La$_2$Ni$_3$P$_4$ (P$\bar{4}$m2), neutral lanthanum-site vacancy, 36-atom supercell, elemental reference states; GAM (remark: doubtful: it includes the strain energy of another functional's geometry); formation energy: 3.61 eV
BaCaCuO$_3$ (C2/m); r2SCAN; shortest distance between two atoms: 1.919 Å
ordered GaP$_{0.75}$Sb$_{0.25}$ (I$\bar{4}$2m), neutral antimony-site vacancy, 32-atom supercell, elemental reference states; r2SCAN; formation energy: 3.25 eV
CaZrP2 (R3m); r²SCAN+SOC; density of states within about 0.2 eV of the Fermi level: 0.148 states/eV per atom
tetradymite-type Sb$_2$SeTe$_2$; r²SCAN+D3(BJ); lattice constant a: 4.199 Å; lattice constant c: 30.55 Å [experimental value: a = 4.178, c = 29.896 Å (rhombohedral tetradymite, 300 K, hexagonal setting, powder XRD)]
YSi$_2$ (P6/mmm); HSE12+SOC; density of states within about 0.4 eV of the Fermi level: 0.450 states/eV per atom
BAs, film, in (110) orientation,, t ≈ 12 Å, outermost As atoms replaced with N; HSE06; computed smallest direct gap: 0.586 eV
Sc3Ru2IrAl3 (P-62m), (10-10) surface, 17.6 Å film; PBEsol; density of states within about 0.2 eV of the Fermi level: 0.567 states/eV per atom